Calculated properties

compound & symmetry & system & experimental value & method & remark & result \\
\hline
CuSnGeO5 & C2/c & on the lattice of CdSnGeO5 & - & DFT (r2SCAN) & - & average distance from each atom to its closest neighbor 1.841 angstrom; average distance from the Cu site to its 5 nearest neighbors 2.288 angstrom \\
ordered Fe$_3$Ga$_{0.5}$In$_{0.5}$ & P4/mmm, tetragonal & - & - & DFT-PBEsol & - & mean density of states in a window of roughly ±0.2 eV centred on E$_F$ 0.463 states/eV per atom; spin polarisation near the Fermi level -32.34 %; isotropic shear modulus μ (Hill approximation) 69.86 GPa; aggregate Young's modulus Y (VRH) 185.8 GPa; elastic stiffness constant C$_{11}$ 225.8 GPa; elastic stiffness constant C$_{12}$ 158.2 GPa \\
UGe$_2$ & Cmmm, orthorhombic & - & ordered moment = 1.5 μB (orthorhombic, single crystal, for U) & PBEsol+SOC & - & mean density of states in a window of roughly ±0.2 eV centred on E$_F$ 1.757 states/eV per atom; largest local spin magnetic moment μ$_{spin}$ 1.273 μ_B; maximum absolute local orbital moment 1.436 μ_B \\
Ag2MoBr6 & R-3 & - & - & hybrid DFT (HSE06) & - & largest local spin magnetic moment μ$_{spin}$ 1.853 μ_B \\
GeBi$_4$S$_7$ & Cm, monoclinic & - & - & DFT (LDA) & doubtful & directionally averaged hole effective mass (harmonic mean) 0.514 m_e \\
MnCoGe & P6$_3$/mmc, hexagonal & -2.25% uniaxial strain along [11-20] & - & DFT (r2SCAN) & - & calculated band-gap energy 0.0 eV \\
PrNiSi & P4/nmm, tetragonal & - & - & HISS & - & magnetic moment per atom 0.8 μB per atom \\
Cu4AgAl & C2/m & - & - & DFT-PBEsol & - & bulk elastic modulus 147 GPa \\
Mg$_3$LaZr$_2$ & P4/mmm, tetragonal & - & - & DFT-PBEsol & - & mean density of states in a window of roughly ±0.2 eV centred on E$_F$ 1.115 states/eV per atom \\
TiNb$_7$ & P4/mmm, tetragonal & - & - & SevenNet-l3i5 (machine-learned potential) & - & mean atomic volume 18 A^3/atom \\
ordered Sr$_{0.5}$Ca$_{0.5}$Mg$_2$Al$_2$N$_4$ & P1, triclinic & +2.25% biaxial strain in the (001) plane & - & SevenNet-l3i5+D3(BJ) (machine-learned potential) & - & strain energy E$_s$ 9.021 meV atom⁻¹; average in-plane stress (tensile positive) 5.174 GPa \\
Cd$_7$Sn$_2$ & P$\bar{3}$1m, trigonal & - & - & DFT (LDA) & - & mean density of states in a window of roughly ±0.2 eV centred on E$_F$ 0.326 states/eV per atom \\